Calculated properties

MoS3TaTe (P3m1), +1% biaxial strain in the (0001) plane; r²SCAN+D3(BJ); lattice strain perpendicular to the (0001) planes -0.378 %
KCuSe (potassium copper selenide) (P6_3/mmc); GGA-PBEsol; average volume per atom 23.6 A^3/atom; vs expt.: volume 24.06 Å³/atom (diffraction)
Hg2Se2SnTe2 (P2), at 6 GPa; GGA-PBEsol (remark: without LO-TO splitting); highest phonon wavenumber at q = 0 (without LO–TO splitting) 218 cm-1
CaMg3C8 (calcium magnesium carbide) (Immm); PET-OMAD-S (machine-learned potential); average volume per atom 13.7 A^3/atom
HgSeTe2Zn2 (Imm2); Stillinger-Weber (force field); softest optical mode frequency at q = 0 (negative if unstable) 54.90 cm-1
Ru4CuAl5 (P4/mmm); MS-PBEl; electronic density of states near the Fermi level (within about 0.2 eV) 0.562 states/eV per atom
MgCu2O4 (magnesium copper oxide) (Pmna); GGA-PBEsol (remark: without LO-TO splitting); highest phonon wavenumber at q = 0 (without LO–TO splitting) 729 cm-1
GeTe3 (P4/mmm); GGA-PBEsol (remark: without LO-TO splitting); highest phonon wavenumber at q = 0 (without LO–TO splitting) 162 cm-1
CsZn4BiAs2 (cesium zinc bismuth arsenide) (P4/mmm), +2% uniaxial strain along [001], other dimensions held; HSE (remark: doubtful); calculated energy gap 0.21 eV
Pb3SeTe5Zn3 (Cm); rVV10; average nearest-neighbor distance around Se (CN = 3) 2.444 Å; average nearest-neighbor distance around Te (CN = 3) 2.869 Å
zinc-blende GeSi, +1.2% uniaxial strain along [001]; r²SCAN (remark: without LO-TO splitting); highest phonon wavenumber at q = 0 (without LO–TO splitting) 413 cm-1; vs expt.: Si0.5Ge0.5 (diamond-type random alloy, Fd-3m): highest zone-centre phonon 490 cm⁻¹ (film, 300 K, Raman scattering)
intermetallic Ir3Rh (Pm-3m); N12; average volume per atom 14.0 A^3/atom